First-principles data

With PBEsol+D3(BJ), we obtain for Cs6Au4BrCl [I4/mmm] a volume of 33.4 Å3/atom.
Calculations on tetragonal Hf<sub>4</sub>RhZn [P4/mmm, #123] (+3% equibiaxial strain in (001)) with DFT (r2SCAN) yield a volume of 19.5 Å3/atom.
Calculations on orthorhombic La<sub>4</sub>BiSbO<sub>4</sub> [Cmmm, #65] with DFT (r2SCAN) yield a volume of 23.3 Å3/atom.
Calculations on KCa2TaO5 [Immm] with r2SCAN+D3(BJ)-ATM yield a volume of 14.2 Å3/atom.
Experiment gives RbYS2 (R-3m) a volume of 26.95 Å³/atom (302 K, diffraction). Calculations on trigonal RbYS<sub>2</sub> [P-3m1, #164] with MS2 yield a volume of 27.6 Å3/atom.
With SevenNet-0 (machine-learned potential), we obtain for orthorhombic NbTi<sub>2</sub>CN<sub>2</sub> [Amm2, #38] a volume of 10.6 Å3/atom.
With MACE-MPA-0 (machine-learned potential), we obtain for orthorhombic Rb<sub>4</sub>AuI<sub>3</sub> [Cmmm, #65] a volume of 49.3 Å3/atom.
With r2SCAN+SOC, we obtain for orthorhombic Ba<sub>2</sub>Zn<sub>4</sub>Al<sub>2</sub>SiGe [Amm2, #38] (-2.25% uniaxial deformation along [001]) a volume of 21.6 Å3/atom.